Simulation summary

## Ga2AlP3 (Cm)
DFT-PBEsol results
atomic volume: 20 Å³ per atom

## orthorhombic PdPt2Ni (Pmmm, orthorhombic)
SevenNet-l3i5 (machine-learned potential) results
atomic volume: 15 Å³ per atom

## trigonal GaAlP2 (P3m1, trigonal)
DFT-PBE results
atomic volume: 21 Å³ per atom

## monoclinic In3GaAl2N6 (Cm, monoclinic), uniaxially strained by -3% along [100]
DFT-PBEsol results
atomic volume: 13 Å³ per atom

## cubic ScIn3N4 (Pm-3m, cubic), uniaxially strained by +2.4% along [111]
PET-MAD-S 1.6 (machine-learned potential) results
atomic volume: 12 Å³ per atom

## tetragonal Cd5S4Se (I-4m2, tetragonal)
RPBE results
atomic volume: 28 Å³ per atom

## trigonal SnGe5Si2 (P3m1, trigonal)
DFT-PBE results
atomic volume: 24 Å³ per atom

## L10 AuAg (P4/mmm, tetragonal), uniaxially strained by -1.5% along [100]
MACE-MPA-0 (machine-learned potential) results
atomic volume: 18 Å³ per atom

## rhombohedral ScInO3 (R32, rhombohedral), R32 configuration, 12% heteroatomic pairs
MACE-MPA-0 (machine-learned potential) results
atomic volume: 13 Å³ per atom

## Cu2S (Pn-3m)
PET-MAD-S 1.6 (machine-learned potential) results
atomic volume: 20 Å³ per atom
expt.: Cu2S (P43212): volume = 15.02 Å³/atom (diffraction)

## Cd2HgS2Se (P3m1), +1.6% biaxial strain in the (0001) plane
Stillinger-Weber (force field) results
atomic volume: 26 Å³ per atom

## trigonal Zn3S2Se (P3m1, trigonal), (0001) biaxial strain, ε = +4.5%
DFT-PBEsol results
atomic volume: 21 Å³ per atom

## cubic YScO3 (Pm-3m, cubic)
SevenNet-0 (machine-learned potential) results
atomic volume: 13 Å³ per atom

## LaMn2Ni3 (P6/mmm)
MACE-MPA-0 (machine-learned potential) results
atomic volume: 16 Å³ per atom

## orthorhombic NbWO4 (Cmmm, orthorhombic)
DFT-PBEsol results
atomic volume: 11 Å³ per atom

## orthorhombic CoMgF4 (Cmmm, orthorhombic)
DFT-PBE results
atomic volume: 12 Å³ per atom

## rhombohedral RbTaO3 (R3m, rhombohedral)
DFT (LDA) results
atomic volume: 13 Å³ per atom
expt.: RbTaO3 (C2/m): volume = 16.53 Å³/atom (diffraction)

## trigonal AlGa5N6 (P3m1, trigonal)
DFT-r2SCAN results
atomic volume: 11 Å³ per atom

## trigonal Mg4Ta2S9 (P-3c1, trigonal)
TPSS results
atomic volume: 20 Å³ per atom

## Ca2AlTaO6 (I4/m), -3% uniaxial strain along [100]
DFT (LDA) results
atomic volume: 11 Å³ per atom

## BiMn2SbO6 (R3), no spin
DFT-PBE results
atomic volume: 12 Å³ per atom

## HfTiS4 (I41/amd)
MACE-MPA-0+D3(BJ) (machine-learned potential) results
atomic volume: 22 Å³ per atom

## tetragonal TeMoO6 (P4/mmm, tetragonal)
PET-OMat-S (machine-learned potential) results
atomic volume: 14 Å³ per atom

## cubic GaAlN2 (F-43m, cubic)
DFT-PBEsol results
atomic volume: 11 Å³ per atom

## orthorhombic WMo2ReS8 (Pmm2, orthorhombic), uniaxially strained by -2.4% along [010]
GFN1-xTB (tight binding) results
remark: doubtful: it relaxed to a cell whose proportions differ from the given one's by over 8%
atomic volume: 17 Å³ per atom

## trigonal ZrReSe3Te (P3m1, trigonal), pressurized to 6 GPa
vdW-DF results
atomic volume: 24 Å³ per atom

## Gd3AlB (Pm-3m)
DFT-PBE results
atomic volume: 26 Å³ per atom

## monoclinic Hg2ZnSe3 (C2, monoclinic)
SevenNet-0+D3(BJ) (machine-learned potential) results
atomic volume: 25 Å³ per atom

## rhombohedral YScAl2As4 (R-3m, rhombohedral)
PET-OMAD-S (machine-learned potential) results
atomic volume: 20 Å³ per atom

## tetragonal TiTaRu2 (P4/mmm, tetragonal), uniaxially strained by +2% along [001]
DFT-r2SCAN results
atomic volume: 15 Å³ per atom

## NaV2O5 (Cmcm)
DFT-r2SCAN results
atomic volume: 14 Å³ per atom
expt.: NaV2O5 (Pmmn): volume = 12.12 Å³/atom (diffraction)

## monoclinic InAlNSb (Cm, monoclinic)
PET-MAD-S 1.6 (machine-learned potential) results
remark: doubtful: it relaxed to a cell whose proportions differ from the given one's by over 8%
atomic volume: 19 Å³ per atom